Calculated properties

Crystal  Space group  System  Functional  Calculated band gap [eV]  measured
Sn7Ge3Pb2  P3m1  -  PBE+SOC  0.00  -
SnGeSi2O8  P1  +0.75% uniaxial strain along [001]  PBE  3.21  -
TiSnTe4  -  sheet  HSE06  0.00  -
Sc2SeTe2  -  2D sheet  HSE06  1.32  -
trigonal tellurium  -  +2% biaxial strain in the (0001) plane  PBE  0.33  unstrained Te (P3121): band gap 0.33 eV (298 K)
rhombohedral potassium hexafluoroarsenate(V)  R-3  -  r2SCAN  6.35  -
CoS2  Pa-3  at 3 GPa  HSE06  0.00  CoS2 (Pa-3) at ambient pressure: band gap 0 eV (a metal, no gap)
Pb3HfSn2O9  P4/mmm  at 10 GPa  PBEsol  2.26  -
Mg2ZnO3  P-3m1  -  GW (G0W0 from PBE)  5.53  -
rhombohedral BiFeO3  R3c  -  HSE06  3.31  -
Mg3ZnS3Se  Pmm2  -3% biaxial strain in the (001) plane, other dimensions held  WC  2.77  -
Al5PAs4  I-4  -4.5% biaxial strain in the (001) plane  HSE06@PBE  1.71  -
PdPt3Ge4  Pm  on the lattice of Ni3PdGe4  PBE  0.00  -
Na2ReCl6  Fm-3m  -  r2SCAN  1.51  -
cubic strontium titanium trioxide  Pm-3m  -  LDA+U  2.15  band gap 3.2 eV (powder, photoelectrochemical photocurrent spectrum)
BiSbTe4  C2/m  -  HSE06  0.00  -